perovskite NaSbO3 in Pnma, started as Pnma / DFT (PBEsol) / volume per atom: 11 A^3/atom [experiment: volume = 11.21 Å³/atom (diffraction)]
SnGe₃ in P3m1, no. 156 / LAK / volume per atom: 27 A^3/atom
Y₂InGaO₆ in R3, no. 146 / DFT (LDA) / volume per atom: 12 A^3/atom
boron antimonide (BSb) in P6₃/mmc, no. 194 / rev-vdW-DF2 / volume per atom: 23 A^3/atom
Li₂AsTaO₆ in R3, no. 146 / MACE-MPA-0+D3(BJ) (machine-learned potential) / volume per atom: 10 A^3/atom
Ca₂FeMoBi₄ in P4̄m2, no. 115 / MACE-MPA-0 (machine-learned potential) / volume per atom: 27 A^3/atom
B₂Te₅ in I4/m, no. 87 / PET-MAD-S 1.6 (machine-learned potential) / volume per atom: 27 A^3/atom
RuPtNi₂Al₈ in C2, no. 5 / PET-OMat-S (machine-learned potential) / volume per atom: 16 A^3/atom
BaPtSn in P6̄m2, no. 187 / DFT (PBEsol) / volume per atom: 29 A^3/atom
Ti₃SiO₈ in P2/m, no. 10 / rigid-ion Morse (force field) / volume per atom: 10 A^3/atom
magnesite (magnesium carbonate) / DFT (PBEsol) / volume per atom: 9 A^3/atom [experiment: volume = 9.31 Å³/atom (297 K, diffraction)]
LaMnSi₂ in Cmcm, no. 63, (100) in-plane biaxial strain of -3% / DFT (PBEsol) / volume per atom: 17 A^3/atom [experiment: unstrained LaMnSi2 (Cmcm): volume = 18.86 Å³/atom (293 K, diffraction)]
FeRu in P4/nmm, no. 129, (001) in-plane biaxial strain of +3% / DFT (PBEsol) / volume per atom: 12 A^3/atom
CdZnSe₂ in P3m1, no. 156 / DFT (LDA) / volume per atom: 25 A^3/atom
HCoSe₂ in Cmcm, no. 63, pressure: 10 GPa / PET-OMat-S (machine-learned potential) / volume per atom: 15 A^3/atom
Ba₃SnTi₂O₉ in P4/mmm, no. 123, -1.6% uniaxial strain parallel to [001] / rigid-ion Morse (force field) / volume per atom: 13 A^3/atom
copper monoselenide (CuSe) in P4/nmm, no. 129 / PBE+D3(BJ) / volume per atom: 18 A^3/atom [experiment: CuSe (P63/mmc): volume = 19.31 Å³/atom (diffraction)]
TaRuO₄ in P2₁/c, no. 14, +3.6% uniaxial strain parallel to [001] / DFT (PBEsol) / volume per atom: 10 A^3/atom
PdCu₂Sn in P6̄m2, no. 187 / DFT (PBEsol) / volume per atom: 16 A^3/atom
Sr₂RuSnO₆ in C2/m, no. 12, (100) in-plane biaxial strain of +1% / DFT (PBE) / volume per atom: 13 A^3/atom
CuCdGaO3 in P3m1, at 8 GPa / DFT (r2SCAN) / volume per atom: 11 A^3/atom
MnFeCoSn in F4̄3m, no. 216 / PET-OMat-S (machine-learned potential) / volume per atom: 13 A^3/atom
hafnium mononitride (HfN) in P6₃/mmc, no. 194, starting from the NiAs-type structure / DFT (PBE) / volume per atom: 12 A^3/atom [experiment: HfN (Fm-3m): volume = 11.53 Å³/atom (diffraction)]
GeSc2SeTe3 in Imm2, -3% uniaxial strain along [010] / PET-OMAD-S+D3(BJ) (machine-learned potential) / volume per atom: 25 A^3/atom
Hf2CSi in Pmm2 / PET-MAD-S 1.6 (machine-learned potential) / volume per atom: 16 A^3/atom
K2NaCl3 in P-3m1, -2.4% biaxial strain in the (0001) plane / r2SCAN+D3(BJ) / volume per atom: 26 A^3/atom
B2 CoFe in Pm3̄m, no. 221, +3% uniaxial strain parallel to [111] / DFT (PBEsol) / volume per atom: 11 A^3/atom [experiment: unstrained CoFe (Pm-3m): volume = 11.66 Å³/atom (diffraction)]
chlorargyrite (silver(I) chloride), starting from the P21/m structure / MACE-MPA-0+D3(BJ) (machine-learned potential) / volume per atom: 21 A^3/atom [experiment: volume = 21.33 Å³/atom (diffraction)]
WTiS₂Te₂ in P3m1, no. 156 / rVV10 / volume per atom: 23 A^3/atom
Ca3SnSe4 in Pmmm / DFT (PBEsol) / volume per atom: 26 A^3/atom
cubic LaAlO3 in Pm-3m, -1.5% uniaxial strain along [111] / PET-OMAD-S (machine-learned potential) / volume per atom: 11 A^3/atom [experiment: unstrained LaAlO3 (Pm-3m): volume = 11.08 Å³/atom (diffraction)]
InGaPSb in Pmm2 / DFT (PBE) / volume per atom: 28 A^3/atom